| Formula | Symmetry | Case | observed | Theory | Result |
|---|---|---|---|---|---|
| Au2 F8 Sn1 | P-1, triclinic | - | - | HSE06 | theoretical least direct gap 3.14 eV |
| Cd24 Hg7 Nb1 Te32 | Cm, monoclinic | (001) face | - | r2SCAN+rVV10 | surface energy 0.40 J/m² |
| Th2Sb3Se | P4mm | - | - | r2SCAN+rVV10 | formation energy -1.22 eV per atom |
| Mn1 O4 Ta1 | P-1, triclinic | - | - | r2SCAN | shear modulus 82 GPa; Young's modulus 212 GPa |
| Sn3 Ta13 | Amm2, orthorhombic | - | - | r2SCAN | formation energy 0.00 eV per atom |
| Fe6 Ge5 | C2/m, monoclinic | - | - | r2SCAN | formation energy 0.05 eV per atom |
| Ag2 In2 S5 Zn1 | I-42d, tetragonal | elements: metals | - | r2SCAN | energy of the cheapest swap of two unlike atoms 0.14 eV |
| O3-LiMoO2 | - | - | - | r2SCAN+rVV10 | shear modulus 115 GPa; Young's modulus 287 GPa |
| PbLa16Ni7Ir8O48 | P-1 | - | - | r2SCAN+U | volume 12.6 Å³ per atom |
| O19 Sr8 V6 | Amm2, orthorhombic | - | - | r2SCAN | formation energy -3.00 eV per atom |
| Co1 Mn6 Ru1 | Cmmm, orthorhombic | - | - | r2SCAN | volume 13.5 Å³ per atom |
| ScMg11Hg | C2/m | - | - | r2SCAN | theoretical band gap 0.00 eV |
| HfZrO4 | P-4m2 | interstitial Co | - | the study of a defect (r2SCAN, against HSE06's band edges) | defect's formation energy in mid-gap, under the growth that favours it 2.37 eV; interstitial's formation energy in mid-gap, from its element 2.37 eV |
| Ti4GaN2 | Cmcm | dilute Hf solute | - | r2SCAN | heat of solution of Hf -0.90 eV; heat of solution of Hf at saturation -0.40 eV; change of volume by one atom of Hf 4.3 Å³ |
| Al2 O5 Sn1 | Cmcm, orthorhombic | - | - | HSE06 | formation energy -2.52 eV per atom |
| Cu7Zn4Ge | P1 | - | - | r2SCAN | formation energy -0.05 eV per atom |
| C2 Nb1 Zr1 | R-3m, rhombohedral | - | - | r2SCAN, at 300 K with vibrations | volume at 300 K with vibrations by r2SCAN 12.18 Å³ per atom |
| Ag5Au5Zn2 | C2/m | (010) surface | - | r2SCAN | surface energy 1.02 J/m² |
| N3 O1 Ti8 | C2/m, monoclinic | (100) face | - | r2SCAN | surface energy 2.30 J/m² |
| alpha-Fe2O3 | R-3c | - | - | HSE06 (on a learned potential's structures, which DFT didn't relax again where its forces were small, with any size correction from that potential's own relaxations, and in HSE06's lattice) | migration barrier for interstitial Cu along the easiest path, by HSE06 1.775 eV |
| Sn3 Y5 | P63/mcm, hexagonal | NM calculation | Sn3 Y5 (P63/mcm): formation enthalpy -582.4 kJ/mol (calorimetry) | r2SCAN+rVV10 | formation energy -0.90 eV per atom |
| VSi15N32 | R-3 | - | - | r2SCAN | formation energy -0.58 eV per atom |
| Ge2 Ni1 Pt1 | P21/m, monoclinic | (001) face, NM calculation | - | r2SCAN | surface energy 1.37 J/m² |
| Ag2 Al2 S3 Se1 | C2, monoclinic | (11-1) face | - | r2SCAN+rVV10 | surface energy 0.65 J/m² |
| Si2 Ta3 Ti1 | Fmm2, orthorhombic | (100) face | - | r2SCAN | work function 4.59 eV |
| B1 Mg1 | R-3m, rhombohedral | - | - | r2SCAN | formation energy -0.13 eV per atom |
| O6 Sn3 W1 | R-3, rhombohedral | - | - | r2SCAN | theoretical band gap 0.72 eV |
| Bi4SeS5 | P21/m | - | - | r2SCAN+rVV10 | bulk modulus 36 GPa |
| Ir3 Ti4 W1 | P4/mmm, tetragonal | - | - | r2SCAN | density 13.08 g/cm³; energy above competing phases 74 meV/atom; cohesive energy 6.73 eV/atom; states at Fermi level 0.79 per eV per atom |
| Ge3 La2 Zn6 | P-62m, hexagonal | - | - | r2SCAN | formation energy -0.51 eV per atom |
| Ge2 Ni2 Tm1 | I4/mmm, tetragonal | (001) face, NM calculation | - | r2SCAN | surface energy 1.51 J/m² |
| Cd1 Ti1 | P4/nmm, tetragonal | - | - | r2SCAN | largest atomic moment 0.53 μB; magnetisation 0.00 T; size of the spin polarisation at Fermi level 0.00 %; lead of parallel spins over the best other order -4 meV per magnetic atom |